First-principles data

compound & symmetry & case & observed & method & remark & maximum zone-center phonon frequency (no LO-TO splitting) [cm⁻¹] \\
\hline
ordered Cd$_{0.6}$Hg$_{0.4}$S$_{0.4}$Te$_{0.6}$ & Cm & - & - & PET-OMat-S (machine-learned potential) & without LO-TO splitting & 248 \\
Ti2MnFe & P4/mmm & +0.75% biaxial strain in the (001) plane & - & PBE & without LO-TO splitting & 342 \\
rutile (titania) & - & +1.5% [100]/[001] shear strain & unstrained TiO2 (rutile, P42/mnm): highest zone-centre phonon 826 cm⁻¹ (B2g, highest Raman-active mode) & PBEsol & without LO-TO splitting & 794 \\
ordered Ge$_{0.75}$Si$_{0.25}$ & P$\bar{4}$m2 & +4.5% [100]/[001] shear strain & - & PET-OMat-S (machine-learned potential) & without LO-TO splitting & 388 \\
ordered Cs$_{0.5}$Rb$_{0.5}$ & P4/mmm & (001) plane strained biaxially by -2.4% & - & PBE & without LO-TO splitting & 43 \\
NbMo3C2N2 & Pm & - & - & LDA & without LO-TO splitting & 691 \\
ditantalum silicide & I4/mcm & - & - & r2SCAN & without LO-TO splitting & 437 \\
silver tetrachloroaluminate & P$\bar{4}$2c & - & - & r2SCAN & without LO-TO splitting & 509 \\
orthorhombic silver(I) sulfate & Fddd & - & - & PBEsol & without LO-TO splitting & 1033 \\
calcia & - & (001) plane strained biaxially by +3%, remaining dimensions unchanged & unstrained CaO (Fm-3m): highest zone-centre phonon 311 cm⁻¹ & r2SCAN+D3(BJ)-ATM & without LO-TO splitting & 296 \\
Y$_{3}$GaO$_{6}$ & R3 & - & - & SevenNet-0 (machine-learned potential) & without LO-TO splitting & 584 \\
BaFCl & P4/nmm & same cell size and shape as PbFCl & - & vdW-DF2 & without LO-TO splitting & 315 \\
cubic PbMoO$_{3}$ & - & at 6 GPa & - & PBE & without LO-TO splitting & 591 \\
SnZrS$_{4}$ & P$\bar{3}$m1 & - & - & PBE+D3(BJ) & without LO-TO splitting & 356 \\
alpha-LiFeO2-type lithium indate & - & (001) plane strained biaxially by -2.4% & - & PET-MAD-S 1.6 (machine-learned potential) & without LO-TO splitting & 635 \\
B2 TaRu & - & - & - & revPBE & without LO-TO splitting & 136 \\
InBPAs & R3m & - & - & PBEsol & without LO-TO splitting & 707 \\
SiGe & R-3m & +0.5% biaxial strain in the (0001) plane & Si0.5Ge0.5 (diamond-type random alloy, Fd-3m): highest zone-centre phonon 490 cm⁻¹ (film, 300 K, Raman scattering) & GFN1-xTB (tight binding) & without LO-TO splitting & 389 \\
ordered AlSe$_{0.5}$S$_{0.5}$ & P6$_{3}$mc & - & - & PBE+D3(BJ) & without LO-TO splitting & 479 \\
CsCl-type YZn & - & - & - & WC & without LO-TO splitting & 148 \\
Bi$_{2}$RuFeO$_{6}$ & P4/mmm & - & - & SevenNet-0 (machine-learned potential) & without LO-TO splitting & 635 \\
Pb2ZrRuO6 & Pmm2 & - & - & SevenNet-0 (machine-learned potential) & without LO-TO splitting & 601 \\
GeSi2O6 & C2 & +1% uniaxial strain along [001] & - & rigid-ion Morse (force field) & without LO-TO splitting & 1051 \\
PbSi$_{7}$C$_{8}$ & P3m1 & - & - & PET-MAD-S 1.6 (machine-learned potential) & without LO-TO splitting & 902 \\